We ran PBEsol on a neutral missing Pd atom (site 1 of 2) in Pd3Ti (No. 139) (32-atom cell) and found that its electronic DOS in a window of about ±0.4 eV centered on the Fermi energy is 0.654 states/eV per atom. When a sheet of Ge2SSe (No. 26) (4 layers) is calculated with PBE0@PBE (remark: doubtful), the ionization energy is 4.82 eV. In the lab, Ge2SSe (alloy, Pnma) shows an ionisation energy of 5.6 eV (XPS). We ran SevenNet-0 (machine-learned potential) on Al incorporated on the Si sublattice in Zn2AuLaSi (No. 5) (1 in 5) and found that its substitution energy is 0.11 eV. When P incorporated on the O sublattice in ReOCl4 (No. 79) (1 in 5) is calculated with r²SCAN+rVV10, the total magnetization of the cell is 4 μB and the largest local spin magnetic moment μ_spin is 0.378 μB. When UNa4O5 (No. 87) is calculated with PBEsol, the lattice parameter along the a axis is 7.553 angstrom and the cell length c is 4.600 angstrom. In the lab, UNa4O5 (I4/m) shows a = 7.549, c = 4.637 Å (300 K, powder X-ray diffraction). When Au4KCs3 (No. 229) is calculated with PET-OMAD-S+D3(BJ) (machine-learned potential), the shear modulus (VRH average) is 10.72 GPa, the isotropic Young's modulus in the Voigt–Reuss–Hill (VRH) scheme is 27.42 GPa, the Γ-point frequency of the computational cell's topmost phonon branch is 105.8 cm-1, the ΔH_mix relative to CsAu (Pm-3m) and KAu (Pm-3m) is 13.41 meV per atom, the Voigt-Reuss-Hill Poisson ratio ν_VRH is 0.279 and the longitudinal acoustic velocity (polycrystalline average) is 2.069 km s⁻¹. When GaAgAu2Ba (No. 119) is calculated with PBEsol, the electronic DOS in a window of about ±0.4 eV centered on the Fermi energy is 0.411 states/eV per atom. We ran MACE-MPA-0 (machine-learned potential) on Na3LiTi4Ir4Sn4 (P-43m) and found that its speed of sound (shear waves, polycrystal) is 2.259 km s⁻¹ and its Debye temperature ΘD from the average sound velocity is 295.9 K. We ran HSE06 on P substituting for S (next to 2 Ca and 4 Ge) in Ca3GeS4 (Pmm2) (1 in 16) (remark: doubtful: it includes the strain energy of another functional's geometry) and found that its substitution energy is 1.89 eV. We ran rev-vdW-DF2 on TlHgCsCl6 (No. 149) (remark: doubtful: it includes the strain energy of another functional's geometry) and found that its formation enthalpy is -1.08 eV per atom. We ran PBEsol on a neutral missing Si atom (10-fold site) in Ni3ZrGe2Si2 (No. 6) (32-atom cell) (remark: doubtful: a label or description may not fit the structure that was computed) and found that its average outward breathing displacement of the defect's nearest neighbours is -0.217 angstrom. We ran r²SCAN+rVV10 on the (11-20) surface of Ru2PtNiAl4 (R-3m) (8.4 Å film) and found that its E_vac − EF is 5.00 eV. We ran DD-r²SCANH on a neutral missing S atom (next to 2 Pb, 3 Rb and 1 Th) in PbThRb2S4 (No. 10) (32-atom cell) (remark: doubtful) and found that its computed max. energy gap near EF is 1.582 eV. When a neutral S-on-Se antisite (site 5 of 5) in Zn5CdSSe5 (No. 8) (36-atom cell) is calculated with HSE06, the average outward breathing displacement of the defect's nearest neighbours is -0.086 angstrom and the maximum displacement of a host atom from its unrelaxed position is 0.091 angstrom. When the ZnAgZr4(110) surface (No. 123) (4.6 Å film) is calculated with HISS+SOC, the E_vac − EF is 4.03 eV. We ran HSE06 on Hg6Zn3TeS5Se3 (P1) (close pair) (remark: doubtful: the reference from which the result counts may be unsound) and found that its energy of the pair relative to the two isolated defects is -0.127 eV. When a sheet of Sb2S3 (P21/m) (1 layer) is calculated with r²SCAN+D3(BJ), the E_vac − E_CBM is 3.92 eV. When the RhZrGe(010) surface (No. 62) (6.0 Å film) is calculated with LDA (remark: doubtful: the cells may differ in a second way, such as a distortion that only some of them made, so their differences needn't come from the stated change), the E_vac − EF is 4.54 eV. We ran PBEsol on the AuAsO4(100) surface (No. 82) (12.1 Å film) and found that its E_surf is 0.32 J m-2. We ran LDA on the (001) surface of Mn2Ge (I4/mmm) (18.4 Å film) and found that its net magnetic moment μ is 0.98 μB per atom. We ran rev-vdW-DF2 on the HgSnS2(11-20) surface (No. 164) (3.6 Å film) and found that its ionization energy is 5.11 eV. When a neutral interstitial H atom in AlTi2 (No. 139) (27-atom cell, Ti-rich) is calculated with HSE06 (remark: doubtful: it includes the strain energy of another functional's geometry), the defect formation enthalpy ΔHf is -0.52 eV. When rock-salt barium polonide is calculated with r2SCAN, the longitudinal acoustic velocity (polycrystalline average) is 2.826 km s⁻¹, the speed of sound (shear waves, polycrystal) is 1.621 km s⁻¹ and the Debye temperature ΘD from the average sound velocity is 149.0 K. When a (010) film of Au4PdSc (about 9 Å thick (on the ordered crystal's own axes)) is calculated with r2SCAN, the E_vac − EF is 4.87 eV. When Rb4SSe (P4/mmm) is calculated with PBEsol, the bulk elastic modulus is 16 GPa. We ran HSE06 on the VRbCl6(010) surface (No. 12) (13.8 Å film) and found that its computed band-gap energy is 1.99 eV. We ran PBEsol on the Heusler InPd2Ti(110) surface (4.5 Å film) and found that its E_vac − EF is 4.35 eV. We ran PBEsol on Al incorporated on the Co sublattice in CoFe7 (No. 47) (1 in 4) and found that its substitution energy is -0.63 eV. We ran SCAN on a neutral Cu-on-Mg antisite in CuMgP (No. 216) (24-atom cell, from the pure elements) (remark: doubtful: it includes the strain energy of another functional's geometry) and found that its defect formation enthalpy ΔHf is 1.40 eV. When neutral interstitial Al in Al2In2PAs3 (No. 38) (32-atom cell, from the pure elements) is calculated with mBEEF (remark: doubtful: it includes the strain energy of another functional's geometry), the defect formation enthalpy ΔHf is 3.71 eV. We ran SOGGA11 on a neutral missing Zn atom (site 1 of 3) in Zn3Mg2S4Se (No. 44) (30-atom cell, from the pure elements) (remark: doubtful: it includes the strain energy of another functional's geometry) and found that its defect formation enthalpy ΔHf is 4.12 eV. We ran r2SCAN on the NbSr2N3(001) surface (No. 15) (6.2 Å film) and found that its E_surf is 0.97 J m-2.